First-principles data

HSE06 run on B2 silver fluoride finished: volume = 14 Å³/atom; vs experiment: AgF (Fm-3m): volume = 14.89 Å³/atom (diffraction)
r2SCAN run on Ba3SrHg2 [P4/mmm] finished: density = 5.64 g/cm³, cohesive energy = 1.88 eV/atom